Calculated properties

| compound | symmetry | case | functional | remark | result | lab value |
|---|---|---|---|---|---|---|
| δ-Ni2Si | - | neutral Si vacancy defect, 24-atom supercell, Ni-rich conditions | vdW-DF-cx | doubtful: it includes the strain energy of another functional's geometry | formation enthalpy 0.68 eV | - |
| Hf3ZrS8 | P-3m1 | sheet, 1 layer | PET-OMAD-S (machine-learned potential) | doubtful: it includes the strain energy of another functional's geometry | enthalpy of formation -1.59 eV per atom | - |
| LaMn2Si2 (101) | I4/mmm | 11.3 Å thick film | DFT (PBE) | - | E_surf 1.67 J/m2 | - |
| HfSnGeSi3N8 | Pm | - | DFT (PBEsol) | - | volume 12.8 Å^3/atom | - |
| GaAl4As5 | Imm2 | neutral Al vacancy defect (site 1 of 2), 30-atom supercell | PBE+D3(BJ) | - | total magnetic moment per cell 1.059 μ_B; largest local spin magnetic moment μ_spin 0.116 μ_B | - |
| HfMoN2 | P-6m2 | - | DFT (PBEsol) | - | DOS within ~0.2 eV of EF 0.284 states/eV per atom; avg. Fermi velocity vF 2.371 10⁵ m/s; G_Hill 196.0 GPa; E_Hill 486.9 GPa; single-crystal elastic constant C11 551.4 GPa; single-crystal elastic constant C12 183.3 GPa | - |
| VSi3C4 | P3m1 | neutral Si vacancy defect (site 2 of 3), 32-atom supercell | DFT (PBEsol) | - | DOS within ~0.4 eV of EF 0.317 states/eV per atom; near-EF spin polarization 10.83 %; total magnetic moment per cell 1.538 μ_B; largest local spin magnetic moment μ_spin 0.335 μ_B | - |
| In3GaAlP5 (010) | Imm2 | 4.0 Å thick film | rev-vdW-DF2 | - | electron affinity (EA) 4.01 eV | - |
| α-PbO | P4/nmm | - | rev-vdW-DF2 | - | volume 20.5 Å^3/atom | volume = 19.64 Å³/atom (2 K, diffraction) |
| Na2SeO4 | Fddd | - | WC | doubtful | directional harmonic mean hole mass ⟨1/mh*⟩⁻¹ 3.679 mₑ | - |
| PbNiI4 | C2/m | - | DFT-LDA | doubtful: the gap is so narrow that the bands may be inverted | conduction-band effective mass 1.07 mₑ | - |
| zinc-blende ZnS | F-43m | - | DFT (PBE) | - | maximum phonon frequency at Γ (simulation cell) 309.6 1/cm | - |
| InAlAsSb (11-20) | P3m1 | 6.5 Å thick film | DFT (PBEsol) | - | E_surf 0.55 J/m2 | - |
| Hf3ZrN4 | Imm2 | - | DFT (PBE) | - | DOS within ~0.2 eV of EF 0.252 states/eV per atom | - |
| SiC3 | P-4m2 | - | PET-OMat-S (machine-learned potential) | doubtful: the cell and its end members may not have kept one structure | ΔE_mix vs. Fd-3m C and Fd-3m Si 419.3 meV atom⁻¹ | - |
| In4S3 | Pnnm | - | DFT-LDA | - | enthalpy of formation -0.50 eV per atom | - |
| FeB-type HfSi | Pnma | Ta substituting for Hf, 1 in 16 | DFT (r2SCAN) | - | ΔE_sub 0.84 eV | - |
| Ti2WMoSi4 | Pmm2 | substitutional Ge on the Si site (next to 1 Mo, 6 Si, 4 Ti and 1 W), 25% Ge-doped, at a (001) biaxial strain of +1.5% (ordered structure's axes) | DFT (PBEsol) | - | DOS within ~0.4 eV of EF 0.462 states/eV per atom | - |
| baddeleyite-type NbNO (001) | - | 10.2 Å thick film | PBE0@PBE | - | electron affinity (EA) 4.30 eV | - |
| HfNbTi2O8 | Cmm2 | neutral Ti vacancy (site 2 of 2), 24-atom cell | DFT (r2SCAN) | doubtful | DOS within ~0.4 eV of EF 0.311 states/eV per atom; near-EF spin polarization -22.75 % | - |
| In4AsSb3 | Amm2 | - | PET-OMat-S+D3(BJ) (machine-learned potential) | - | enthalpy of formation -0.05 eV per atom | - |
| PtNi2CuAl6 (11-20) | P3m1 | 4.1 Å thick film | DFT (r2SCAN) | - | mean nearest-neighbour (NN) spacing 2.441 Å; film thickness t from the outermost nuclear positions 2.204 Å; shortest interatomic distance 2.379 Å | - |
| Cd4S3Te | Amm2 | - | DFT (PBE) | - | enthalpy of formation -0.55 eV per atom | - |
| TiSnS4 | P2/m | isolated sheet, N = 2 layers | RPBE | doubtful | DOS within ~0.2 eV of EF 0.118 states/eV per atom | - |
| TiCo2NiSi5 | Imm2 | neutral B interstitial, 36-atom cell, from the pure elements | PET-OMAD-S (machine-learned potential) | - | formation enthalpy 0.86 eV | - |
| Y2TaNbO8 | C2 | - | DFT (PBE) | - | incompressibility 142 GPa | - |
| Ge3SiO8 | Cmmm | substitutional In on the Si site, substitution level 1/4 | DFT (PBE) | - | theoretical largest eigenvalue gap in the neighborhood of the Fermi level 1.716 eV; theoretical energy of the lowest unoccupied state relative to the highest occupied state 0.000 eV | - |
| Cs4SnPbCl12 | P4/mmm | - | PET-OMAD-S (machine-learned potential) | - | G_Hill 6.10 GPa; E_Hill 15.14 GPa; maximum phonon frequency at Γ (simulation cell) 297.4 1/cm; alloy formation enthalpy from the Fm-3m parent compounds Cs2PbCl6 and Cs2SnCl6 -0.372 meV atom⁻¹; Voigt-Reuss-Hill Poisson ratio ν_VRH 0.241; longitudinal acoustic velocity (polycrystalline average) 2.170 km s⁻¹ | - |
| NbW2SnS8 | P-6m2 | - | r²SCAN+rVV10 | - | DOS within ~0.4 eV of EF 0.220 states/eV per atom | - |
| D019 ZrNi3 | P63/mmc | Cu substituting for Ni, 1 in 18 | DFT (r2SCAN) | - | unit-cell parameter a 5.265 Å; length of lattice vector c 4.305 Å; mean distance between the dopant and its 12 nearest neighbours 2.635 Å; relative change in volume per atom 0.568 % | - |
| ScInAl2N4 (11-20) | P3m1 | 5.0 Å thick film | B3LYP | - | theoretical band gap Eg 2.58 eV | - |
| HfTi5Cr2N8 | I4/mmm | - | DFT (r2SCAN) | not the ground state | DOS within ~0.4 eV of EF 0.391 states/eV per atom; near-EF spin polarization 3.30 %; largest local spin magnetic moment μ_spin 2.729 μ_B; alloy formation enthalpy from the P4/mmm parent compounds Ti3CrN4 and Hf3CrN4 14.99 meV atom⁻¹ | - |